| formula | space group | system | measured | theory | remark | result |
|---|---|---|---|---|---|---|
| monoclinic manganese metavanadate | - | - | - | r2SCAN+U | - | compression modulus 79 GPa |
| orthorhombic NbIrTe4 (niobium iridium tetratelluride) | Pmn2_1, #31 | spin polarization neglected | - | r2SCAN+rVV10 | - | formation energy -0.46 eV/atom |
| Y5B | Pmc21 | - | - | r2SCAN meta-GGA | - | D_calc 4.38 g/cm³; decomposition energy ΔEd (compound minus competing phases) 31 meV atom⁻¹; crystal binding energy relative to isolated atoms 4.59 eV/atom; DOS at the Fermi level 0.77 per eV per atom |
| AgInS2 | P63mc | - | AgInS2 (chalcopyrite, I-42d): band gap 1.9 eV | HSE06 hybrid DFT | - | theoretical band gap Eg 1.70 eV |
| tetragonal Ni4Pd13Sn3 | P4/mmm, #123 | double counting: fixed, bands: r2scan, kelvin: 600 | - | r2SCAN+DMFT at 600 K with a fixed double counting, paramagnetic | - | Eg (DMFT, paramagnetic) 0.0 eV; largest persistent on-site moment along one axis in the paramagnetic DMFT solution 0.59 μB; maximum instantaneous local moment along a single axis (DMFT) 1.05 μB |
| orthorhombic Cu2ZrRuO6 | Ibca, #73 | - | - | r2SCAN+U | - | average volume per atom 11.3 A^3/atom |
| cubic ZrNbFe4 | F-43m, #216 | - | - | r2SCAN+rVV10 | - | formation energy -0.09 eV/atom |
| GeN | Pnnm | - | - | r2SCAN meta-GGA | - | theoretical band gap Eg 1.26 eV |
| trigonal Sc2Cr3S12 | P321, #150 | - | - | r2SCAN meta-GGA | the magnetic order is undecided | net spin moment 0.53 μ_B/atom |
| rhombohedral Rb3TlCu2Ti3Se8 | R-3m, #166 | - | - | r2SCAN meta-GGA | the magnetic order is undecided | net spin moment 0.12 μ_B/atom |
| tetragonal MgGe2Se5 | I4/mmm, #139 | - | - | r2SCAN+rVV10 | - | formation energy -0.41 eV/atom |
| monoclinic MnTcF6 | P2/c, #13 | - | - | r2SCAN meta-GGA | - | net spin moment 0.00 μ_B/atom |
| trigonal Cs2TeO3 (cesium tellurite) | P-3m1, #164 | - | - | diffusion Monte Carlo on cohesion (with LDA's fixed nodes) | - | atomisation energy per atom calculated with diffusion QMC 3.52 eV/atom |
| tetragonal PdS2O7 (palladium(II) disulfate) | I4/m, #87 | (1 2 0) surface plane | - | r2SCAN+rVV10 | - | specific surface energy 0.11 J m-2 |
| orthorhombic NbCu4 | Pmma, #51 | - | - | r2SCAN meta-GGA | - | formation energy 0.00 eV/atom |
| Mg12Cd2Zn4Ni3O21 | Cm | - | - | r2SCAN+U | - | maximum magnetic moment on an individual atom 1.69 μB; saturation magnetization 0.00 T; lowest energy among non-FM spin configurations, referenced to FM -28 meV per magnetic atom |
| orthorhombic KFeO2 (potassium ferrite) | Fdd2, #43 | - | KFeO2 (Pbca): formation enthalpy -1.79 eV/atom (298 K, thermochemical tables) | r2SCAN meta-GGA | - | formation energy -1.71 eV/atom |
| cubic Ti5Cu8Al3 | Pm-3m, #221 | - | - | r2SCAN meta-GGA | - | net spin moment 0.16 μ_B/atom |
| tetragonal U4Co3Ni(1 1 2) surface | P-4m2, #115 | - | - | r2SCAN meta-GGA | - | specific surface energy 1.99 J m-2 |
| triclinic Rh3F4 | P1, #1 | - | - | r2SCAN meta-GGA | - | average volume per atom 12.1 A^3/atom |
| monoclinic NdAlBi2 | P2_1/c, #14 | - | - | r2SCAN+rVV10 | - | formation energy -0.56 eV/atom |
| FeScSe3 | I41/amd | - | - | r2SCAN+rVV10 | - | D_calc 4.80 g/cm³; decomposition energy ΔEd (compound minus competing phases) 80 meV atom⁻¹; crystal binding energy relative to isolated atoms 4.54 eV/atom; DOS at the Fermi level 0.05 per eV per atom |
| tetragonal TiSi (titanium monosilicide) | I4_1/amd, #141 | - | - | r2SCAN meta-GGA | - | net spin moment 0.00 μ_B/atom |
| monoclinic FeAgAl2 | C2/m, #12 | - | - | r2SCAN meta-GGA | - | formation energy -0.06 eV/atom |
| trigonal HfTa3Mn3Fe4Zn | P3m1, #156 | - | - | r2SCAN meta-GGA | - | D_calc 11.61 g/cm³; decomposition energy ΔEd (compound minus competing phases) 73 meV atom⁻¹; crystal binding energy relative to isolated atoms 5.09 eV/atom; DOS at the Fermi level 0.75 per eV per atom |
| monoclinic Cu2PdGeO5 | P2/m, #10 | - | - | r2SCAN meta-GGA | - | formation energy -0.98 eV/atom |
| B34O9S28 | P1 | - | - | r2SCAN+rVV10 | - | D_calc 2.40 g/cm³; decomposition energy ΔEd (compound minus competing phases) 23 meV atom⁻¹; crystal binding energy relative to isolated atoms 5.50 eV/atom |
| tetragonal Ca4SiO2 | P4/nmm, #129 | - | - | r2SCAN meta-GGA | - | net spin moment 0.00 μ_B/atom |
| rhombohedral Ti4C3N | R-3m, #166 | - | - | r2SCAN meta-GGA | - | theoretical band gap Eg 0.00 eV |
| CaAl5P3 | P21/m | - | - | r2SCAN meta-GGA | - | D_calc 2.42 g/cm³; decomposition energy ΔEd (compound minus competing phases) 71 meV atom⁻¹; crystal binding energy relative to isolated atoms 3.96 eV/atom; DOS at the Fermi level 0.16 per eV per atom |
| monoclinic SiB5C(0 0 1) surface | Cm, #8 | - | - | r2SCAN meta-GGA | may be polar | specific surface energy 2.83 J m-2 |
| monoclinic Zn2Sc2O5 | P2_1/c, #14 | - | - | r2SCAN meta-GGA | - | D_calc 4.70 g/cm³; decomposition energy ΔEd (compound minus competing phases) 43 meV atom⁻¹; crystal binding energy relative to isolated atoms 5.63 eV/atom |